With AM05, we obtain for NaSr3Pd (space group I4mm) an average volume per atom of 42.2 A^3/atom.

Calculations on Pt2In (space group P63/mmc) (at 15 GPa) with r2SCAN+SOC yield an average volume per atom of 15.8 A^3/atom.

Calculations on HfRu5Si4 (space group P4/mmm) with DFT-HSE06 yield an average volume per atom of 13.1 A^3/atom.

In the lab, unstrained InTe (Fm-3m) shows a volume of 29.22 Å³/atom (diffraction). With DFT-r2SCAN, we obtain for TlSe-type InTe (under biaxial strain of -0.8% in the (100) plane) an average volume per atom of 33.0 A^3/atom.